RbInSeS (P2/m)
functional: HSE06 hybrid DFT
mean separation ⟨d⟩ between sulfur and its 3 closest neighbors: 2.706 Å
mean separation ⟨d⟩ between selenium and its 3 closest neighbors: 2.755 Å

Cs$_{2}$LaAgI$_{6}$ (cesium lanthanum silver iodide) (P$\bar{3}$m1, No. 164)
functional: MACE-MPA-0 (machine-learned potential)
cell volume per atom: 47 Å³ per atom

Mg3Pb4S3Se4 (R3m), Sn substituting for Pb (site 2 of 4), 25% Sn
functional: HSE06 hybrid DFT
a: 4.042 Å
c: 71.10 Å
average of the 6 shortest interatomic distances from the doping site: 2.974 Å
volume change per atom: -0.960 %

IrGa$_{2}$O$_{6}$ (iridium gallium oxide) (Pnnm, No. 58), (001) surface plane, film 12.5 angstroms in thickness
functional: HSE06 hybrid DFT
electron work function: 6.3 eV

AuSnSb (F-43m), neutral Sn-on-Au antisite, 24-atom cell, from the pure elements
functional: DFT (PBEsol)
formation energy E$_{f}$: 0.9 eV

ZrI$_{3}$ (zirconium triiodide) (P$\bar{3}$1m, No. 162), neutral vacant Zr site ($\mathrm{Va_{Zr}}$), 24-atom supercell
functional: r²SCAN+D3(BJ)
calculated largest eigenvalue gap in the neighborhood of the Fermi level: 0.998 eV
calculated highest occupied to lowest unoccupied eigenvalue gap: 0.998 eV

Sc4ZrRh5 (P4/mmm)
functional: HSE06 hybrid DFT
calculated bandgap energy: 0.0 eV

Ga2ScAlO6 (R3)
functional: DFT (PBEsol)
polycrystalline longitudinal elastic wave velocity v$_{l}$: 8.096 km/s
transverse sound velocity v$_{t}$ of the polycrystalline aggregate: 4.299 km/s
Debye temperature from elastic constants: 665.8 K

Y4Ge2N (I4/mmm), (001) surface, 7.5 Å film
functional: DFT (PBEsol)
surface energy σ: 0.9 J m⁻²

ThSi2-type yttrium disilicide (I4$_{1}$/amd, No. 141), Y-site Ti ($\mathrm{Ti_{Y}}$), sublattice concentration 1/10
functional: r²SCAN-L
remark: doubtful: it includes the strain energy of another functional's geometry
substitution energy: 1.9 eV

GaAl$_{3}$Ca$_{4}$As$_{4}$O$_{4}$ (Cm, No. 8)
functional: HISS
remark: doubtful: it includes the strain energy of another functional's geometry
energy relative to the composition-weighted average of CaAlAsO and CaGaAsO in their P63mc forms: 0.806 meV per atom

Ca4PBr5 (C2/m), Ge substituting for P, 1 in 4
functional: DD-r²SCANH
calculated largest eigenvalue gap in the neighborhood of the Fermi level: 2.379 eV
calculated highest occupied to lowest unoccupied eigenvalue gap: 2.379 eV
M$_{tot}$ per cell: 1 μB
maximum local spin moment: 0.441 μB

W4MoO12 (I4/mmm), V substituting for W, 1 in 8
functional: vdW-DF2
density of electronic states g(E) within roughly 0.4 eV on either side of the Fermi level: 0.357 states/eV per atom
spin polarisation near the Fermi level: -2.55 %
maximum local spin moment: 1.270 μB

BaCu$_{2}$Se$_{2}$ (barium copper selenide) (P$\bar{3}$m1, No. 164), (11$\bar{2}$0) surface plane, film 4.2 angstroms in thickness
functional: PBEsol+D3
calculated minimum direct energy gap: 0.972 eV
measured: BaCu2Se2 (Pnma): optical gap = 1.8 eV (roughly, at room temperature, by optical transmission and diffuse reflectance, on a polycrystal)

ZrCl (zirconium monochloride) (P$\bar{3}$m1, No. 164), nanosheet, 1 layer thick
functional: rVV10
electron work function: 4.7 eV

Al$_{3}$Ga$_{3}$P$_{4}$As$_{2}$ (P$\bar{4}$m2, No. 115), neutral Cu interstitial ($\mathrm{Cu_{i}}$), 24-atom supercell
functional: HSE06 hybrid DFT
calculated largest eigenvalue gap in the neighborhood of the Fermi level: 1.199 eV
calculated highest occupied to lowest unoccupied eigenvalue gap: 0.000 eV

intermetallic Zr$_{3}$Mn$_{2}$Au (P4/mmm, No. 123), neutral Mn antisite on the Zr site ($\mathrm{Mn_{Zr}}$) (13-fold site), 24-atom supercell
functional: MS0
density of electronic states g(E) within roughly 0.4 eV on either side of the Fermi level: 0.903 states/eV per atom
spin polarisation near the Fermi level: -28.00 %
M$_{tot}$ per cell: 21.06 μB
maximum local spin moment: 3.902 μB

NaAcTe$_{2}$ (sodium actinium telluride), (11$\bar{2}$0)-oriented film, thickness ≈ 9 Å, indexed as {110} in the underlying cubic cell
functional: r2SCAN meta-GGA
EA: 2.6 eV

Al$_{2}$BP$_{2}$As(11$\bar{2}$0) slab (P3m1, No. 156), film 9.2 angstroms in thickness
functional: DFT-LDA
EA: 4.8 eV

MnSr$_{2}$O$_{3}$Cl(100) slab (P4/nmm, No. 129), film 5.8 angstroms in thickness
functional: r2SCAN meta-GGA
surface energy σ: 1.0 J m⁻²

intermetallic VMoRu(101) slab (P4/nmm, No. 129), film 11.5 angstroms in thickness
functional: HSE06 hybrid DFT
density of electronic states g(E) within roughly 0.2 eV on either side of the Fermi level: 0.603 states/eV per atom

Sr3Fe2SnO9 (P-3m1)
functional: rSCAN
density of electronic states g(E) within roughly 0.4 eV on either side of the Fermi level: 0.101 states/eV per atom
spin polarisation near the Fermi level: 61.92 %
maximum local spin moment: 3.430 μB

intermetallic Ca$_{2}$MnPd$_{9}$ (P4/mmm, No. 123), neutral vacant Ca site ($\mathrm{Va_{Ca}}$), 24-atom supercell
functional: DFT (PBEsol)
density of electronic states g(E) within roughly 0.4 eV on either side of the Fermi level: 0.919 states/eV per atom
spin polarisation near the Fermi level: 0.97 %
M$_{tot}$ per cell: 9.169 μB
maximum local spin moment: 3.951 μB

Y2PtZn3 (Pmm2), neutral Zn vacancy (next to 3 Zn), 24-atom cell
functional: HSE06 hybrid DFT
density of electronic states g(E) within roughly 0.4 eV on either side of the Fermi level: 0.560 states/eV per atom